With GGA-PBEsol, we obtain for Si1 Te2 (space group Pa-3) an atomic volume of 25.3 Å³ per atom.

Calculations on Co1 Ni4 Pd3 (space group I4/mmm) with HSE yield an atomic volume of 13.2 Å³ per atom.

Calculations on KNa2AsO4 (space group I-42m) with GGA-PBEsol yield an atomic volume of 15.1 Å³ per atom.

Calculations on Hf2 Nb4 Sc1 Zr1 (space group Cmm2) (Cmm2-ordered, unlike-pair fraction 67%) with r²SCAN yield an atomic volume of 20.4 Å³ per atom.

Calculations on Ga5Al3P6As2 (space group Cm) with r²SCAN yield an atomic volume of 20.9 Å³ per atom.

Calculations on Bi1 Te1 (space group Fm-3m) with PET-OMAD-S (machine-learned potential) yield an atomic volume of 32.6 Å³ per atom. When it is measured, the volume is 33.85 Å³/atom (diffraction).

With r²SCAN, we obtain for AlInB8P6Sb4 (space group Pm) an atomic volume of 16.4 Å³ per atom.

With LDA, we obtain for Cl2 Hf1 Se1 (space group R3m) an atomic volume of 19.0 Å³ per atom.

With r²SCAN, we obtain for In7 Pd3 (space group Im-3m) (-1.2% strain applied along the [001] axis) an atomic volume of 21.4 Å³ per atom.

With rVV10, we obtain for Cl2 O1 Ru1 (space group Immm) (under 6 GPa pressure) an atomic volume of 16.6 Å³ per atom.

With rev-vdW-DF2, we obtain for Br1 Cl1 Ge1 (space group C2/m) an atomic volume of 28.2 Å³ per atom.

Calculations on Cu1 N2 Zr1 (space group P3m1) with GGA-PBEsol yield an atomic volume of 11.7 Å³ per atom.

With PET-OMAD-S (machine-learned potential), we obtain for Hg1 Mg2 S2 Te1 (space group P3m1) (+0.5% strain applied along the [0001] axis) an atomic volume of 26.5 Å³ per atom.

Calculations on ZnFe3S4 (space group P-43m) with MACE-MPA-0 (machine-learned potential) (remark: not the ground state) yield an atomic volume of 18.1 Å³ per atom.

With r²SCAN, we obtain for A15 Cr3Pt (space group Pm-3n) (under 10 GPa pressure) an atomic volume of 12.0 Å³ per atom. Experiment gives Cr3Pt (Pm-3n) at ambient pressure a volume of 13.08 Å³/atom (diffraction).

Calculations on ordered In0.75Ga0.25P0.25As0.75 (space group Cm) (+2% (001) biaxial strain) with BEEF-vdW yield an atomic volume of 28.4 Å³ per atom.

Calculations on Fe2 Ni1 Pd1 (space group P4/nmm) with LDA yield an atomic volume of 11.6 Å³ per atom.

With HSE, we obtain for ordered MnRu2Si0.5Ge0.5 (space group P4/mmm) an atomic volume of 13.0 Å³ per atom.

Calculations on Ni2 Si2 Zn1 (space group C2/m) with GGA-PBEsol yield an atomic volume of 13.5 Å³ per atom.

With HSE, we obtain for Br6 Cr1 Mg1 Rb1 (space group P312) an atomic volume of 34.1 Å³ per atom.

Calculations on ordered Rb0.5Li1.5S (space group C2/m) (+1.5% (100) biaxial strain) with HSE yield an atomic volume of 21.1 Å³ per atom.

Calculations on Ga1 N2 Ni1 Ti4 (space group P-6m2) (-0.5% strain applied along the [1-100] axis) with GGA-PBEsol yield an atomic volume of 12.1 Å³ per atom.

With HSE, we obtain for GaAlBP3 (space group Cm) an atomic volume of 17.2 Å³ per atom.

Calculations on Br6 Pd1 S2 (space group P-1) with SevenNet-0+D3(BJ) (machine-learned potential) yield an atomic volume of 28.4 Å³ per atom.